DFT results

r2SCAN run on LaBiAl2O6 (P42/mcm) finished: atomic volume = 11 Å³/atom
PBE run on monoclinic MgGeSn2N4 (C2, monoclinic) finished: atomic volume = 15 Å³/atom
r²SCAN+rVV10 run on CuF2 (Pbca), -1% uniaxial strain along [100] finished: atomic volume = 11 Å³/atom [experimental value: unstrained CuF2 (P21/c): volume 11.45 Å³/atom (diffraction)]
MACE-MPA-0 (machine-learned potential) run on CuPt-type InGaP2 finished: atomic volume = 24 Å³/atom
PBEsol run on HfNbCN (P3m1) finished: atomic volume = 12 Å³/atom
GFN1-xTB (tight binding) run on orthorhombic Ge7Sn3 (Imm2, orthorhombic) finished: atomic volume = 26 Å³/atom
SevenNet-0 (machine-learned potential) run on cubic Tl2KVF6 (Fm-3m, cubic) finished: atomic volume = 18 Å³/atom
PBE run on monoclinic ZnAl2Se4 (C2, monoclinic) finished: atomic volume = 25 Å³/atom [experimental value: ZnAl2Se4 (I-4): volume 23.58 Å³/atom (diffraction)]
PBE run on monoclinic TaVS5 (Pm, monoclinic) finished: atomic volume = 22 Å³/atom
PBEsol run on cubic Heusler Ni2MnGa, +3% (111) biaxial strain finished: atomic volume = 12 Å³/atom
PBE run on tetragonal Ba2ZrNbO6 (P4/mmm, tetragonal), under uniaxial strain of -1.5% in the [001] direction finished: atomic volume = 14 Å³/atom
SevenNet-l3i5 (machine-learned potential) run on orthorhombic Y2V2AlSb (Amm2, orthorhombic) (remark: not the ground state) finished: atomic volume = 22 Å³/atom